Compound; Space group; Case; Method; Volume [Å³ per atom]; experiment
Ru1 W2; P-3m1, trigonal; -; r²SCAN+rVV10; 15.1; -
Fe1 Ni1 Pt2; P4/mmm, tetragonal; uniaxial strain ∥ [100]: -1%; MACE-MPA-0 (machine-learned potential); 13.8; -
Zr2PtS6; P-3m1; -; rev-vdW-DF2; 21.0; -
Ge2 O7 Sr3; I4/mmm, tetragonal; -; r²SCAN; 12.2; -
AgCuCl6; R-3; -; r²SCAN; 22.4; -
NaCl-type InSe; -; under 1.5 GPa; DFT-LDA; 23.3; -
As1 Sc6 Sn2; P-62m, hexagonal; -; HSEsol; 21.6; -
Cu4 Ga2 Hf1 Sc1; P4/mmm, tetragonal; -; GGA-PBEsol; 15.0; -
Ba2 Ca1 S3; P-3m1, trigonal; -; HSE; 29.4; -
VSnO4; Pmn21; -; HISS; 11.9; -
Cd1 In2 S4; R3m, rhombohedral; -; DFT-LDA; 23.6; Cd1 In2 S4 (Fd-3m): volume 22.48 Å³/atom (diffraction)
La1 Na1 O6 Ti2; P4/mmm, tetragonal; under 2.5 GPa; SevenNet-0 (machine-learned potential); 11.8; -